DFT results

compound, space group, system, measured, theory, remark, result
Al2ClF5, Cmcm, -, -, r²SCAN+rVV10, -, magnetic moment 0.00 μB per atom
RbH, Pm-3m, -, "RbH (Fm-3m): volume 27.35 Å³/atom (298 K, diffraction)", r²SCAN, -, volume 22.8 Å³ per atom
copper iron fluoride (CuFeF4), C2/m, -, -, r²SCAN+U, -, volume 11.8 Å³ per atom
TlRh2SbO6, C2/m, -, -, r²SCAN+rVV10, -, bulk modulus 69 GPa
barium holmium tantalate, I4/m, -, -, r²SCAN, -, density 7.93 g/cm³; energy above competing phases -90 meV/atom
niobium nickel arsenide (NbNi4As2), P42/mnm, -, -, r²SCAN, -, magnetic moment 0.00 μB per atom
yttrium nickel germanide (YNi2Ge2), I4/mmm, -, -, r²SCAN+rVV10, -, formation energy -0.73 eV per atom
nickel beryllium boride (NiBe2B2), P4/mbm, -, -, PBE, -, magnetic moment 0.00 μB per atom
bismuth selenoiodide, Pnma, -, "volume 32.34 Å³/atom (293 K, diffraction)", r²SCAN+D3, -, volume 33.2 Å³ per atom
barium scandium aluminum telluride (Ba2ScAlTe5), Cmc21, -, -, r²SCAN+rVV10, -, density 5.29 g/cm³; energy above competing phases 8 meV/atom; cohesive energy 4.29 eV/atom
iron nickel boride (FeNiB), P4/mbm, -, -, r²SCAN, -, formation energy -0.20 eV per atom
zinc manganese fluoride (Zn3Mn2F12), C2/m, -, -, r²SCAN+U+rVV10, the magnetic order is undecided, magnetic moment 0.47 μB per atom
LaTh2PS4, Pna21, -, -, r²SCAN+rVV10, -, formation energy -2.21 eV per atom
Ca2MgWO6, I4/m, -, -, r²SCAN, -, computed least direct gap 3.68 eV
lithium copper vanadium fluoride (LiCuVF7), C2, -, -, r²SCAN+U, -, formation energy -2.71 eV per atom
cubic perovskite PTO, -, -, -, HSE06 with spin-orbit coupling, -, excess of the least direct gap over the band gap by HSE06 with spin-orbit coupling 0.03 eV; narrowing of HSE06's band gap by spin-orbit coupling 0.04 eV
cobalt iridium hydride (Co2IrH5), P1, -, -, r²SCAN, -, magnetic moment 0.00 μB per atom
Hf2BrCl5, Amm2, -, -, HSE06, -, computed band gap 0.76 eV
cubic YSn3, -, -, -, r²SCAN, -, computed band gap 0.00 eV
LuMg2TaO6, Cm, -, -, HSE06, -, volume 11.5 Å³ per atom
Ta5Ir3C, P63/mcm, -, -, r²SCAN, -, volume 15.3 Å³ per atom
thallium copper sulfide (TlCuS2), Pna21, -, -, PBE, -, magnetic moment 0.00 μB per atom
NaHSO4, P1, -, -, r²SCAN, -, energy above competing phases 24 meV/atom
intermetallic MnZn, Pmma, -, MnZn (Pm-3m): volume 14.47 Å³/atom (diffraction), r²SCAN, -, volume 14.1 Å³ per atom
intermetallic Pd5Au2Tl, P4/mmm, -, -, PBE, -, volume 16.8 Å³ per atom
barite-type potassium chlorate(VII), -, -, formation enthalpy -433 kJ/mol (orthorhombic), r²SCAN+rVV10, -, formation energy -0.80 eV per atom
potassium platinum sulfide (K2PtS2), Immm, -, -, r²SCAN, -, density 4.62 g/cm³
sodium mercury antimonide (Na4HgSb2), R-3m, -, -, DD-RSH-CAM with spin-orbit coupling, -, computed excess of the least direct gap over the band gap by DD-RSH-CAM 0.26 eV
LiMgPS4, I-4, -, -, HSE06, -, computed band gap 3.82 eV
Ni3SnSbS2, R-3m, -, -, r²SCAN, -, formation energy -0.33 eV per atom
tribasic copper chloride, C2/m, -, "Cu2(OH)3Cl (atacamite, Pnma): density 3.7 g/cm³", r²SCAN, -, density 3.76 g/cm³; energy above competing phases 5 meV/atom; cohesive energy 3.65 eV/atom
tungsten manganese phosphide (WMnP), Pnma, "double counting: fixed, kelvin: 600", -, "PBEsol+DMFT at 600 K with a fixed double counting, paramagnetic", -, "paramagnet's gap by DMFT 0.0 eV; mass enhancement by DMFT 1.9; electronic heat capacity coefficient γ by DMFT, per formula unit 14.5 mJ/(mol K²); paramagnet's largest lasting local moment along one axis by DMFT 0.8 μB; largest instantaneous local moment along one axis by DMFT 2.07 μB"